First-principles data

Crystal  Symmetry  System  Functional  Remark  Volume per atom [Å³ per atom]  expt.
orthorhombic tridymite (silica)  No. 20  -  MACE-MPA-0 (machine-learned potential)  -  15.8  volume 15.08 Å³/atom (diffraction)
IrCoSi$_{2}$  No. 4  -  PET-OMAD-S (machine-learned potential)  -  12.0  -
A15 V3Ge  Pm-3n  -  rVV10  -  13.8  volume 13.61 Å³/atom (diffraction)
Zr$_{3}$NbC$_{4}$  No. 166  uniaxially strained by -1.2% along [1$\bar{1}$00]  SevenNet-0 (machine-learned potential)  -  12.6  -
PbSi$_{5}$N$_{8}$  No. 166  (0001)-plane biaxial strain: -0.75%  PBE  -  9.5  -
AlGa$_{3}$O$_{6}$  No. 146  (0001)-plane biaxial strain: +1%  PET-OMAD-S (machine-learned potential)  -  9.5  -
Co$_{2}$PtNi  No. 47  -  vdW-DF-cx  -  11.8  -
PdNi6Cu2Sn3  P-3m1  -  PET-MAD-S 1.6 (machine-learned potential)  -  13.3  -
KNbS2  P63/mmc  -  PW91  -  20.5  volume 19.65 Å³/atom (diffraction)
AgCuAl$_{4}$  No. 123  -  SevenNet-l3i5 (machine-learned potential)  -  17.9  -
YNbO$_{2}$S$_{2}$  No. 115  -  SevenNet-l3i5 (machine-learned potential)  -  16.7  -
ScFe$_{10}$Si$_{2}$  No. 71  -  PBE  -  12.3  -
ZnAl$_{2}$O$_{4}$ (zinc aluminate)  No. 139  -  MACE-MPA-0 (machine-learned potential)  -  11.0  ZnAl2O4 (Fd-3m): volume 9.44 Å³/atom (diffraction)
Ba$_{2}$ZrTiO$_{6}$  No. 225  -  PBE  -  14.1  -
Sm2HfMn16  R3m  -  PBE  -  14.0  -
Nb$_{5}$MoN$_{6}$  No. 187  -  MACE-MPA-0 (machine-learned potential)  -  10.8  -
Mo$_{3}$NbO$_{8}$  No. 10  -  r²SCAN  -  11.6  -
PbCaTi$_{2}$O$_{6}$  No. 121  -  LDA  -  11.3  -
WO$_{3}$ (tungsten trioxide)  No. 113  (001)-plane biaxial strain: -1.2%  r²SCAN  -  13.9  unstrained WO3 (P21/c): volume 13.22 Å³/atom (diffraction)
BiCoS$_{3}$  No. 99  uniaxially strained by -1% along [001]  PET-OMat-S (machine-learned potential)  doubtful: it relaxed to a cell whose proportions differ from the given one's by over 8%  20.3  -
WMoPt$_{3}$Al$_{7}$  No. 149  (11$\bar{2}$0)-plane biaxial strain: -3%  PBE  -  14.9  -
InAu$_{2}$Sb$_{3}$  No. 156  -  PET-OMAD-S (machine-learned potential)  -  30.2  -
diopside (CaMgSi2O6)  C2/c  -2% biaxial strain in the (001) plane  r²SCAN  -  10.6  unstrained CaMgSi2O6 (C2/c): volume 10.98 Å³/atom (diffraction)
Al$_{3}$B$_{5}$N$_{8}$  No. 25  under 3 GPa  vdW-DF-cx  -  9.3  -